DFT-PBE run on cubic DyPtBi in F-43m, biaxially strained by +0.5% in the (001) plane finished: V/N = 26.1 A^3/atom
revPBE run on cubic AgCu2Al in F-43m finished: V/N = 14.5 A^3/atom
DFT-r2SCAN run on orthorhombic WCoCuAl in Pmm2 finished: V/N = 12.7 A^3/atom
PET-MAD-S 1.6+D3(BJ) (machine-learned potential) run on HgGeSe2 in Pmn21, +1.2% biaxial strain in the (001) plane (remark: doubtful: it relaxed to a cell whose proportions differ from the given one's by over 8%) finished: V/N = 25.2 A^3/atom
DFT-r2SCAN run on HfZrSi2O8 in I-4m2 finished: V/N = 10.9 A^3/atom
DFT-PBE run on CsCl-type MgRh in Pm-3m finished: V/N = 15.2 A^3/atom; vs expt.: volume 14.88 Å³/atom (diffraction)
DFT-r2SCAN run on InSc2N3 in P-3m1 finished: V/N = 11.9 A^3/atom
DFT-PBE run on rhombohedral TaMo in R-3m finished: V/N = 17.4 A^3/atom
RPBE run on tetragonal Sn2HfZrO6 in P4/mmm finished: V/N = 14.6 A^3/atom
rigid-ion Morse (force field) run on clinopyroxene calcium magnesium disilicate, +1.5% uniaxial strain parallel to [010] finished: V/N = 11.4 A^3/atom; vs expt.: unstrained CaMgSi2O6 (C2/c): volume 10.98 Å³/atom (diffraction)
WC run on cubic Laves phase HfZn2 finished: V/N = 15.6 A^3/atom; vs expt.: volume 16.34 Å³/atom (diffraction)
DFT (LDA) run on CoNiO2 in P2/m, -1.2% biaxial strain in the (001) plane finished: V/N = 8.4 A^3/atom
PET-MAD-S 1.6 (machine-learned potential) run on monoclinic Pt3PdGeSi3 in Pm, biaxially strained by +1% in the (010) plane finished: V/N = 15.5 A^3/atom
DFT-PBE run on orthorhombic AgNbO2S in Ima2 finished: V/N = 16.5 A^3/atom
SevenNet-0 (machine-learned potential) run on cubic perovskite PbSnO3 in Pm-3m finished: V/N = 14.0 A^3/atom; vs expt.: PbSnO3 (Fd-3m): volume 15.39 Å³/atom (diffraction)
MACE-MPA-0 (machine-learned potential) run on rhombohedral Fe3Co3Si2 in R3m, biaxially strained by -1% in the (0001) plane finished: V/N = 10.9 A^3/atom